First-principles data

When monoclinic Ca3Cd2As4 (C2/m) is calculated with LDA, the average volume per atom is 22.3 Å³/atom. As measured, C30H12O4 (P-1) at ambient pressure has a volume of 9.64 Å³/atom (100 K, diffraction). We ran r²SCAN+D3(BJ) on triclinic C30H12O4 (P-1) (external pressure of 2 GPa) and found that its average volume per atom is 8.6 Å³/atom. We ran GGA-PBEsol on hexagonal NpN (P63/mmc) and found that its average volume per atom is 14.0 Å³/atom. We ran HSE on orthorhombic K4Ca4AsP3 (Amm2) and found that its average volume per atom is 32.0 Å³/atom. We ran PET-OMat-S (machine-learned potential) on MnAlB (C2/m) (+1.2% biaxial strain in the (001) plane) and found that its average volume per atom is 10.6 Å³/atom. We ran r²SCAN on YRuZn4 (F-43m) and found that its average volume per atom is 15.4 Å³/atom. When KIrTe2 (P-3m1) is calculated with r²SCAN, the average volume per atom is 28.2 Å³/atom. We ran GGA-PBEsol on rhombohedral In5Ga2As2Sb5 (R3m) (external pressure of 3 GPa) and found that its average volume per atom is 29.4 Å³/atom. We ran GGA-PBEsol on Ba2AuAg3Pb4 (P-4m2) and found that its average volume per atom is 27.7 Å³/atom. When hexagonal Ti3C2As (P63/mmc) (-1% (10-10) biaxial strain) is calculated with HSE, the average volume per atom is 11.9 Å³/atom. When rhombohedral Sr3In4O9 (R32) is calculated with r²SCAN, the average volume per atom is 14.8 Å³/atom. We ran r²SCAN+rVV10 on Lu2Cu2SrPbSe6 (Amm2) and found that its average volume per atom is 23.2 Å³/atom. We ran MACE-MPA-0 (machine-learned potential) on cubic TiOsFeAl (F-43m) (+1.2% (001) biaxial strain) and found that its average volume per atom is 13.8 Å³/atom. When orthorhombic GaIn3AlN5 (Imm2) is calculated with SevenNet-l3i5 (machine-learned potential), the average volume per atom is 14.0 Å³/atom. We ran HSE on cubic RuPdP (F-43m) and found that its average volume per atom is 14.0 Å³/atom. When Au2Cu (Cmcm) is calculated with r²SCAN, the average volume per atom is 15.7 Å³/atom. We ran MACE-MPA-0 (machine-learned potential) on tetragonal W2Rh4CuNi (P4/nmm) and found that its average volume per atom is 13.9 Å³/atom. As measured, C2F6Hg2O6S2 (P-1) has a volume of 15.53 Å³/atom (diffraction). When triclinic C2F6Hg2O6S2 (P-1) is calculated with rVV10, the average volume per atom is 14.6 Å³/atom. We ran HSE06+D3 on Ga4Se3S (P1) (Cm order with 39% unlike pairs) and found that its average volume per atom is 24.4 Å³/atom. We ran HSE on orthorhombic V4Pd (Fmmm) (external pressure of 8 GPa) and found that its average volume per atom is 13.0 Å³/atom. When trigonal Sr6Pt2Au (P-31m) (-2.4% (0001) biaxial strain) is calculated with PET-MAD-S 1.6 (machine-learned potential), the average volume per atom is 38.1 Å³/atom. When monoclinic NiAl2 (C2/m) (+1.5% (100) biaxial strain) is calculated with EAM (force field), the average volume per atom is 13.6 Å³/atom. We ran SevenNet-0 (machine-learned potential) on tetragonal TiFeCoSi (P4222) and found that its average volume per atom is 11.6 Å³/atom. When Re3Ir (Pm-3m) is calculated with r²SCAN, the average volume per atom is 14.5 Å³/atom. We ran r²SCAN-L on tetragonal CaPt2ZnSn (P4/nmm) and found that its average volume per atom is 20.6 Å³/atom. When VRuFeIn (F-43m) is calculated with LAK (remark: doubtful: a missing or small moment may come from starting with too little spin, or none), the average volume per atom is 14.6 Å³/atom. We ran HSE on orthorhombic ordered Mg0.5Hg0.5Te (Pmn21) (uniaxial strain ∥ [010]: -1.5%) and found that its average volume per atom is 34.3 Å³/atom. We ran GGA-PBEsol on L10 FeAu and found that its average volume per atom is 14.4 Å³/atom. We ran PET-MAD-S 1.6 (machine-learned potential) on tetragonal WAu4 (I4/m) and found that its average volume per atom is 17.1 Å³/atom. When monoclinic FeCo3Au3 (Cm) (uniaxial strain ∥ [100]: -3%) is calculated with r²SCAN, the average volume per atom is 14.1 Å³/atom. We ran GGA-PBEsol on rhombohedral Mg4Zn3O7 (R-3m) (-1% (0001) biaxial strain) and found that its average volume per atom is 9.4 Å³/atom. When hexagonal Mg2NiAl (P63/mmc) (uniaxial strain ∥ [1-100]: +1.5%) is calculated with PET-OMat-S (machine-learned potential), the average volume per atom is 16.9 Å³/atom.